Simulation summary

Mn₃RuSi (P2₁2₁2₁, orthorhombic), element: N; the filling of voids (a learned potential's choice of filling); moles of N atoms taken up per mole of host formula units 1
lithium chromium oxide (LiCrO₂) (Fd3̄m, cubic); r2SCAN+U; V/N 8.7 Å^3/atom; vs expt.: LiCrO2 (R-3m): volume 8.76 Å³/atom (diffraction)
CrMnAlSi₃ (Amm2, orthorhombic); r²SCAN; bulk modulus B 200 GPa
Cs₄SnGe₈ (P1, triclinic); r²SCAN; computed E_gap 1.93 eV
CuInO(AsO₄) (P2₁/c, monoclinic); r2SCAN+rVV10; V/N 12.0 Å^3/atom
Cr₁₂O₁₇ (C2, monoclinic), double counting: following, bands: r2scan, kelvin: 600; r2SCAN+DMFT at 600 K; magnetic-ion contribution to the states at the poorer edge of that gap 60 %
orthorhombic cobalt ditelluride (Pnnm, orthorhombic), (120) slab; r²SCAN; work function φ 4.88 eV
BeP₂S₆ (I4̄2d, tetragonal); r²SCAN; magnetic moment per atom 0.00 μ_B/atom